{"formula": "Nb2K3AsSe11", "sg": "Cc, #9", "xc": "SCAN", "V/N [Å³/atom]": 28, "measured": "volume 27.76 Å³/atom (diffraction)"}
{"formula": "copper(II) aluminate spinel", "xc": "DFT-HSE06", "unit-cell parameter a [Å]": 8.081, "measured": "a = 8.09 Å (H1_1 (spinel type), diffraction)"}
{"formula": "barium gadolinium niobate double perovskite", "sg": "I4/m, #87", "xc": "RPBE", "remark": "of the electrons alone, at long wavelengths", "refractive index (RI)": 2.22, "birefringence magnitude": 0.0196}
{"formula": "PtSe2 (platinum(IV) selenide)", "sg": "P-3m1, #164", "xc": "r2SCAN+D3", "remark": "the same as without the splitting, since it is a metal in r²SCAN+D3", "frequency of the highest optical mode at Γ with LO–TO splitting [cm⁻¹]": 228}
{"formula": "calcite-type FeBO3", "sg": "R-3c", "xc": "DFT-HSE06", "remark": "in its own antiferromagnetic order", "magnetic moment [μB per atom]": 0.0}
{"formula": "beta-brass (ZnCu)", "sg": "Pm-3m, #221", "xc": "revTPSS", "V/N [Å³/atom]": 12, "measured": "volume 12.77 Å³/atom (diffraction)"}
{"formula": "MgO", "sg": "Fm-3m", "case": "on the r2SCAN structure", "xc": "G0W0@r2SCAN", "calculated band-gap energy [eV]": 8.1, "measured": "band gap 7.67 eV (ground-state structure, not zinc-blende; at Γ)"}
{"formula": "Bi3O4Cl", "sg": "C2/c", "xc": "r2SCAN+rVV10", "unit-cell parameter a [Å]": 19.224, "unit cell dimension b [Å]": 5.647, "lattice parameter c [Å]": 5.676, "β angle [deg]": 105.95}